C18H12N6NiS4 (P-1): calculated and measured properties

Volume. Calculations give 12.22 Å³/atom with r²SCAN+D3(BJ), 12.32 Å³/atom with rVV10, 11.34 Å³/atom with LDA and 12.15 Å³/atom with r²SCAN+rVV10. Experiment gives 12.44 Å³/atom (100 K, diffraction) and 12.39 Å³/atom (15 K, diffraction).